Computed values

| crystal | space group | system | method | remark | result | experimental value |
|---|---|---|---|---|---|---|
| 3C-SiC | F-43m | -2.4% uniaxial strain along [001] | GFN1-xTB (tight binding) | without LO-TO splitting | maximum zone-center phonon frequency (no LO-TO splitting) 698 cm^-1 | unstrained SiC (3C (zinc blende), F-43m): highest zone-centre phonon = 797.5 cm⁻¹ (292 K, FTIR reflectance) |
| Zn3S2Se | P3m1 | +4.5% biaxial strain in the (0001) plane | GLLB-SC | - | direction-averaged hole mass mh (harmonic mean) 0.426 m_0 | - |
| PbSb | P6/mmm | - | DFT-PBEsol | - | density of states within about 0.2 eV of the Fermi energy 0.562 states/eV per atom; average vF 13.09 10⁵ m/s | - |
| alpha-GeTe | - | +1.5% uniaxial strain along [11-20] | PBE0@PBE | - | computed Eg 1.07 eV | unstrained GeTe (R3m): optical gap = 0.8 eV (crystalline, approximate absorption edge, probably Burstein-shifted above the true gap) |
| WS2 | - | 2D sheet, +1% uniaxial strain along a shortest lattice vector, other dimensions held | DFT-PBE | - | strain energy per atom 1.290 meV/atom; uniaxial stress as force per unit width (positive for tension) 1.385 N/m | - |
| Mg2CdSn2S5 | I4/mmm | - | PET-OMat-S (machine-learned potential) | - | lowest optical-branch frequency at the BZ center (negative for an imaginary mode) 38.77 cm^-1 | - |
| SbVSe4 | P6_3/mmc | - | PBE+D3(BJ) | - | magnetic moment per atom 0.17 Bohr magnetons per atom | - |
| TiMoSi2 | Pmc21 | +1.5% biaxial strain in the (100) plane | DFT-PBE | - | a-axis length 3.831 Å; b-axis length 4.952 Å; cell length c 6.197 Å; density ρ 5.650 g cm⁻³; average nearest-neighbor distance 2.504 Å; shortest Ti–neighbor distance in the first coordination shell 2.560 Å | - |
| CaMgW2O8 | I-4 | - | PET-OMAD-S (machine-learned potential) | - | mean atomic volume 11.8 Å³/atom | - |
| LiMnF3 | P213 | - | DFT-r2SCAN | not the ground state | largest atomic spin magnetic moment 4.617 μB | - |
| rock salt AgCl | - | started as P21/m | DFT-PBE | doubtful: it includes the strain energy of another functional's geometry | E − E_rocksalt 0.24 meV/atom | - |
| InGa2BN4 | P3m1 | - | DFT-PBEsol | - | mean atomic volume 11.0 Å³/atom | - |
| TaRu3N4 | P-3m1 | - | RPBE | - | density of states within about 0.2 eV of the Fermi energy 0.819 states/eV per atom; largest atomic spin magnetic moment 0.000 μB | - |
| MgSnSTe | P4/mmm | at 1.5 GPa | TPSS | - | computed Eg 0.00 eV | - |
| Hf3S4Se2 | P3m1 | - | PBE+D3(BJ) | without LO-TO splitting | maximum zone-center phonon frequency (no LO-TO splitting) 324 cm^-1 | - |
| Cs2Pb2Br3I3 | Pmmm | at 2 GPa | DFT-PBEsol | - | a-axis length 5.691 Å; b-axis length 5.908 Å; cell length c 12.20 Å; density ρ 5.267 g cm⁻³; average nearest-neighbor distance 3.155 Å; shortest Cs–neighbor distance in the first coordination shell 4.090 Å | - |
| ScAlN2 | P3m1 | +2.4% uniaxial strain along [11-20] | DFT-HSE06 | - | computed direct gap Eg,dir 4.497 eV | - |
| MgHg3Zn2S6 | P3m1 | -2.25% uniaxial strain along [0001], other dimensions held | HSE06@PBE | - | computed direct gap Eg,dir 1.315 eV | - |
| W2O3Se3 | Cmmm | - | PET-OMAD-S (machine-learned potential) | - | mean atomic volume 20.2 Å³/atom | - |
| Fe3Co4Pd5 | Pmmm | on the lattice of Fe3Co4Ni5 | optB86b-vdW | - | density of states within about 0.4 eV of the Fermi energy 0.869 states/eV per atom; spin polarisation in the vicinity of the Fermi level -36.89 %; largest atomic spin magnetic moment 2.797 μB | - |
| cubic K2SiF6 | Fm-3m | +3% biaxial strain in the (001) plane | DFT-PBE | - | strain energy per atom 2.777 meV/atom; avg. in-plane stress (+ = tension) 0.895 GPa | - |
| Ta2Nb2CN3 | I4/mmm | - | DFT-r2SCAN | - | a-axis length 4.421 Å; cell length c 8.868 Å; density ρ 11.53 g cm⁻³; average nearest-neighbor distance 2.191 Å; shortest Nb–neighbor distance in the first coordination shell 2.158 Å; d_max from Nb to its first coordination shell 2.276 Å | - |
| ordered Sn0.125Si0.875 | P-43m | -0.5% biaxial strain in the (001) plane | DFT-PBE | - | strain energy per atom 0.510 meV/atom; avg. in-plane stress (+ = tension) -0.736 GPa | - |
| Ru2PtNi | C2/m | - | MACE-MPA-0 (machine-learned potential) | without LO-TO splitting | maximum zone-center phonon frequency (no LO-TO splitting) 175 cm^-1 | - |
| In6Ga2Te3Se5 | Pm | -2% biaxial strain in the (001) plane | PBE+D3(BJ) | doubtful: the gap is so narrow that the bands may be inverted | electron band mass 0.08 m_0 | - |
| Ta2W | Fmmm | -0.75% uniaxial strain along [100] | PET-OMAD-S (machine-learned potential) | - | strain energy per atom 0.399 meV/atom; σ_uniaxial (tensile > 0) -1.028 GPa | - |
| Y2ZrO5 | Cmcm | - | DFT-PBE | - | mean atomic volume 15.9 Å³/atom | - |
| MnFePt3Ni3 | P-4m2 | - | DFT-PBE | - | mean atomic volume 13.3 Å³/atom | - |
| NbV2C2Sn | Imm2 | at 3 GPa | DFT-r2SCAN | - | mean atomic volume 15.3 Å³/atom | - |
| m-Ni4B3 | - | +3% biaxial strain in the (100) plane | DFT-PBE | - | a-axis length 6.236 Å; b-axis length 5.041 Å; cell length c 8.082 Å; density ρ 7.137 g cm⁻³; average nearest-neighbor distance 2.000 Å; shortest B–neighbor distance in the first coordination shell 1.878 Å | Ni4B3 (C2/c): a = 6.428, b = 4.88, c = 7.819 Å (crystal structure refinement, on the paper's own axes); unstrained Ni4B3 (monoclinic, C2/c): density = 7.43 g/cm³ (theoretical density) |
| GeSi3 | R3m | +1.2% biaxial strain in the (0001) plane | Tersoff (force field) | - | lowest optical-branch frequency at the BZ center (negative for an imaginary mode) 141.3 cm^-1 | - |
| ZnO | F-43m | - | MACE-MPA-0 (machine-learned potential) | - | compression modulus 129 GPa | ZnO (zincite, P63mc): bulk modulus = 141.1 GPa (adiabatic) |